Simulation summary

Formula & Symmetry & Case & Theory & Remark & Result & observed \\
\hline
La2ScAlO6 & R-3 & - & LDA & - & static k value 31 & - \\
AlBiFe2O6 & R3 & - & PBEsol & - & computed band gap E$_{g}$ 0.4 eV & - \\
BaHfO$_{6}$SrZr & P4/nmm, tetragonal & - & PBEsol & - & crystal density 6.890 g/cm³; mean nearest-neighbor separation 2.240 Å; lattice parameter a 5.861 Å; c-axis lattice parameter 8.289 Å & - \\
Ge$_{5}$N$_{8}$Sn & R-3m, rhombohedral & external pressure of 8 GPa & PET-MAD-S 1.6 (machine-learned potential) & - & V/N 10 Å^3/atom & - \\
CaO$_{3}$Ti & R3m, rhombohedral & - & GW (G0W0@PBE) & - & computed band gap E$_{g}$ 4.1 eV & CaO3Ti (Pnma): band gap 3.5 eV (powder) \\
Ta4Si3Ge & Pmmm & - & r2SCAN & - & V/N 16 Å^3/atom & - \\
Heusler Fe$_{2}$SnTi & Fm-3m, cubic & (001) biaxial strain, ε = +0.5% & CHGNet 0.3.0 (machine-learned potential) & - & V/N 14 Å^3/atom & unstrained Fe2SnTi (Fm-3m): volume 14.01 Å³/atom (diffraction) \\
alpha-CaF$_{2}$ & - & - & PBEsol & - & static k value 8 & static permittivity 6.8 (at 300 K, by the method of substitution, on single crystals) \\
GeZrO4 & P-4m2 & on the lattice of HfZrO4 & TPSS & - & computed band gap E$_{g}$ 0.3 eV & - \\
B$_{3}$Pt$_{4}$ & C2/c, monoclinic & - & PBEsol & - & heat of formation -0.1 eV atom⁻¹ & - \\
B$_{4}$Co$_{6}$Sr & P6/mmm, hexagonal & - & PBE & - & net spin moment 0.1 μB per atom & - \\
Ruddlesden-Popper Ba$_{2}$O$_{4}$Sn & - & (001) biaxial strain, ε = +1.5% & PET-OMat-S (machine-learned potential) & - & minimum optical phonon frequency ω$_{min}$ at the Γ point (imaginary modes negative) 102.6 cm⁻¹ & - \\
CoFe$_{2}$Pt & Pmm2, orthorhombic & - & PBEsol & - & DOS near E$_{F}$ (about ±0.4 eV) 1.045 states/eV per atom; spin polarisation of the electronic states near the Fermi level -36.73 %; maximum site-projected spin moment 2.696 μB & - \\
CHfN$_{2}$V$_{2}$ & P3m1, trigonal & - & PET-OMAD-S (machine-learned potential) & - & V/N 10 Å^3/atom & - \\
InN$_{2}$Sc & P3m1, trigonal & - & PBEsol & without LO-TO splitting & highest Γ-point phonon frequency 560 cm⁻¹ & - \\
CoSiV & F-43m, cubic & - & PBEsol & - & lattice parameter a 5.362 Å; crystal density 5.945 g/cm³; mean nearest-neighbor separation 2.322 Å; min. Si–1NN distance 2.322 Å; largest Si–ligand distance in the first coordination shell 2.322 Å & - \\
LiPbSn & P6$_{3}$/mmc, hexagonal & - & r2SCAN & - & computed band gap E$_{g}$ 0.0 eV & - \\
In6P5As & Cm & - & GFN1-xTB (tight binding) & - & V/N 28 Å^3/atom & - \\
CaCdGeP$_{2}$ & P6$_{3}$mc, hexagonal & uniaxial [11-20] strain of -1% & PBEsol & - & mean lateral strain ε$_{lat}$ 0.301 % & - \\
Ir$_{2}$LiTl & P6$_{3}$/mmc, hexagonal & - & SevenNet-l3i5 (machine-learned potential) & without LO-TO splitting & highest Γ-point phonon frequency 408 cm⁻¹ & - \\
GeSnTe$_{2}$ & Pmn2$_{1}$, orthorhombic & external pressure of 4 GPa & rev-vdW-DF2 & - & lattice parameter a 4.194 Å; b 11.55 Å; c-axis lattice parameter 4.438 Å; crystal density 6.895 g/cm³; mean nearest-neighbor separation 2.865 Å; min. Ge–1NN distance 2.757 Å & - \\
LiPb & Pmmn & - & PBE+D3(BJ) & - & V/N 23 Å^3/atom & LiPb (R-3m): volume 22.21 Å³/atom (diffraction) \\
CGe$_{4}$HfSi$_{4}$ & R3m, rhombohedral & - & PBEsol & - & V/N 19 Å^3/atom & - \\
CdSCl & P21/m & - & LDA & doubtful: it includes the strain energy of another functional's geometry & heat of formation -0.8 eV atom⁻¹ & - \\
C$_{2}$Pb$_{5}$Si & P3m1, trigonal & - & PBEsol & - & V/N 23 Å^3/atom & - \\
half-Heusler CuMnSb & - & same cell size and shape as MnPtSb & PBEsol & - & θ$_{D}$^el 252.4 K & - \\
rock-salt PbSe & Fm-3m, cubic & (001) biaxial strain, ε = -2% & r2SCAN & - & minimum optical phonon frequency ω$_{min}$ at the Γ point (imaginary modes negative) 20.06 cm⁻¹ & - \\
Ir6Li6Zn2SnGe & Fmm2 & - & MS2 & doubtful: it includes the strain energy of another functional's geometry & heat of formation -0.2 eV atom⁻¹ & - \\
AlHfLuO$_{5}$ & Amm2, orthorhombic & external pressure of 4 GPa & PBEsol & - & V/N 13 Å^3/atom & - \\
double perovskite GaO$_{6}$Sr$_{2}$Ta & Fm-3m, cubic & (110) biaxial strain, ε = +1% & PBEsol & - & computed band gap E$_{g}$ 3.8 eV & - \\
Br$_{4}$PbSr & P4/nmm, tetragonal & external pressure of 2 GPa & PET-MAD-S 1.6+D3(BJ) (machine-learned potential) & - & V/N 30 Å^3/atom & - \\
SSiSr$_{3}$ & P3m1, trigonal & - & r²SCAN+SOC & doubtful: it includes the strain energy of another functional's geometry & heat of formation -0.9 eV atom⁻¹ & - \\